Calculated properties

AlGaZn (F-43m, #216) by HISS -> atomic volume 17.8 Å³/atom
AuRbSe (Cmcm, #63) by BEEF-vdW -> atomic volume 36.1 Å³/atom [measured: volume = 31.76 Å³/atom (diffraction)]
Ba3O9SnTi2 (P-3m1, #164) by rigid-ion Morse (force field) -> atomic volume 13.2 Å³/atom
Mg2SeTe (R3m, #160) by vdW-DF-cx -> atomic volume 30.6 Å³/atom